* MoNbSe₄ (Pmma): GFN1-xTB (tight binding) computed energy gap 0.00 eV
* C28H18N6 (P-1), at 1.5 GPa: ωB97X (remark: doubtful) computed energy gap 4.71 eV
* CBrN (Pmmn), under biaxial strain of +1.6% in the (010) plane, other dimensions fixed: DD-r2SCANH computed energy gap 8.77 eV
* SnIn₂Zr₅ (I4/mmm), in the Ti₅In₂Sn lattice: r2SCAN computed energy gap 0.00 eV
* Bi₂ZnNa₄ (R-3m): HSE06 computed energy gap 0.59 eV
* 1T-NbSe2 (P-3m1), +1.2% uniaxial strain along [1-100]: optB88-vdW computed energy gap 0.00 eV; vs expt.: unstrained NbSe2 (trigonal prismatic polymorph): band gap = 0 eV (a metal, no gap)
* Ti₄C₂TeSe (P-6m2), in the Zr₄C₂TeSe lattice: HSE06 computed energy gap 0.00 eV
* Rh₃Fe₂Ge (P-3m1), in the Fe₂Co₃Ge lattice: LDA computed energy gap 0.00 eV
* Cr₈N (P4₂/mnm): HSE06 computed energy gap 0.00 eV
* MoSc₂O₆ (I-42m): WC computed energy gap 3.07 eV
* Cd₃PbS₃Se (R3m), P = 2 GPa: HSE06 computed energy gap 1.92 eV
* CoCl₂ (P-3m1): optB88-vdW (remark: doubtful: the gap is so narrow that the bands may be crossed or inverted) computed energy gap 0.07 eV; vs expt.: CoCl2 (R-3m): optical gap = 3.35 eV (single crystal, charge-transfer absorption edge)